{"formula": "monoclinic ordered Mg0.25Zn0.75O", "sg": "Cm", "case": "(100)-plane biaxial strain: -1.2%", "xc": "MACE-MPA-0 (machine-learned potential)", "mean atomic volume [Å³ per atom]": 12.2}
{"formula": "trigonal intermetallic Pd4Au3Ag2Sn3", "sg": "P-3m1", "case": "(11-20)-plane biaxial strain: -2.4%", "xc": "PET-OMat-S (machine-learned potential)", "mean atomic volume [Å³ per atom]": 17.8}
{"formula": "orthorhombic titanium tantalum niobium oxide (TiTa2NbO8)", "sg": "Immm", "case": "ε_[100] = +1%, uniaxial", "xc": "PBEsol", "mean atomic volume [Å³ per atom]": 11.4}
{"formula": "hexagonal intermetallic RbAu4In6", "sg": "P-6m2", "xc": "r²SCAN", "mean atomic volume [Å³ per atom]": 23.7, "experiment": "volume = 23.05 Å³/atom (293 K, diffraction)"}